formula & symmetry & case & method & remark & highest-frequency Γ mode without LO–TO splitting [1/cm] & measured \\
\hline
MnFe3In4 & P4/mmm & - & LDA & doubtful: it relaxed to a cell whose proportions differ from the given one's by over 8%; without LO-TO splitting & 236 & - \\
Mo2NbTa & Pmmm & - & PBEsol & without LO-TO splitting & 258 & - \\
Sr2B2O5 & Immm & - & MACE-MPA-0 (machine-learned potential) & without LO-TO splitting & 1299 & - \\
Hg2Cd3SSe4 & R3m & - & Stillinger-Weber (force field) & without LO-TO splitting & 340 & - \\
Zn3CdBe3S7 & R3m & - & PET-OMAD-S (machine-learned potential) & without LO-TO splitting & 625 & - \\
CoRuNb & P6_3/mmc & - & PBEsol & without LO-TO splitting & 259 & - \\
LiNO3 & R-3c & uniaxial strain ε = +1.5% along [1-100] & PBEsol & without LO-TO splitting & 1409 & unstrained LiNO3 (R-3c): highest zone-centre phonon = 1385 cm⁻¹ (single crystal, polarized Raman spectroscopy) \\
Al4ZnAs4Se & R3m & - & MACE-MPA-0 (machine-learned potential) & without LO-TO splitting & 350 & - \\
SnNa2I4 & Cmmm & - & WC & without LO-TO splitting & 184 & - \\
Pt6CrZr & P4/mmm & - & SevenNet-l3i5 (machine-learned potential) & without LO-TO splitting & 226 & - \\
Al5Cu6Ti & Cmmm & - & PET-MAD-S 1.6 (machine-learned potential) & doubtful: it relaxed to a cell whose proportions differ from the given one's by over 8%; without LO-TO splitting & 355 & - \\
Pd7Ge2Si2 & P3m1 & - & SevenNet-l3i5 (machine-learned potential) & doubtful: it relaxed to a cell whose proportions differ from the given one's by over 8%; without LO-TO splitting & 323 & - \\
Nb3V5Ag & Imm2 & - & PET-OMat-S (machine-learned potential) & without LO-TO splitting & 265 & - \\
Ni3CoFe4 & P4/mmm & - & PET-OMat-S (machine-learned potential) & without LO-TO splitting & 287 & - \\
Hg2ZnMg3S4Se2 & P1 & - & PET-OMAD-S (machine-learned potential) & without LO-TO splitting & 351 & - \\
GaZnTi & P6_3/mmc & - & PBEsol & without LO-TO splitting & 267 & - \\
Ga6BAs7 & R3m & - & MACE-MPA-0 (machine-learned potential) & without LO-TO splitting & 431 & - \\
LaLuO3 & P3m1 & +0.75% uniaxial strain along [11-20] & PBEsol & without LO-TO splitting & 517 & - \\
PbGeSi & P-3m1 & - & SevenNet-l3i5 (machine-learned potential) & without LO-TO splitting & 412 & - \\
Pb2HgBa4 & R-3m & - & SevenNet-l3i5 (machine-learned potential) & without LO-TO splitting & 75 & - \\
AlAg6Ni & P4/mmm & - & MACE-MPA-0 (machine-learned potential) & without LO-TO splitting & 185 & - \\
Sn3FeMn2 & Cmmm & - & PBEsol & without LO-TO splitting & 281 & - \\
W5Se2 & I4/mmm & - & HSE06+D3(BJ) & without LO-TO splitting & 232 & - \\
La2N3 & P-3m1 & - & LDA & without LO-TO splitting & 386 & - \\
Pd5Fe3 & P4/mmm & - & MEAM (force field) & without LO-TO splitting & 186 & - \\
ZnCd2MgS4 & P-42m & - & PET-MAD-S 1.6 (machine-learned potential) & without LO-TO splitting & 343 & - \\
W3Ti3C4 & P3m1 & - & MACE-MPA-0 (machine-learned potential) & without LO-TO splitting & 634 & - \\
Hg5SeTe4 & I-4m2 & - & Stillinger-Weber (force field) & without LO-TO splitting & 201 & - \\
MnNi2Co3 & C2/m & - & MACE-MPA-0 (machine-learned potential) & without LO-TO splitting & 221 & - \\
Pt2Co3Fe3 & Fmmm & - & EAM (force field) & without LO-TO splitting & 273 & - \\
Hf3Co2Pd2Si5 & Pmm2 & - & MACE-MPA-0 (machine-learned potential) & without LO-TO splitting & 375 & - \\
Nb3Ru2Mo4 & P-3m1 & - & MACE-MPA-0 (machine-learned potential) & without LO-TO splitting & 214 & - \\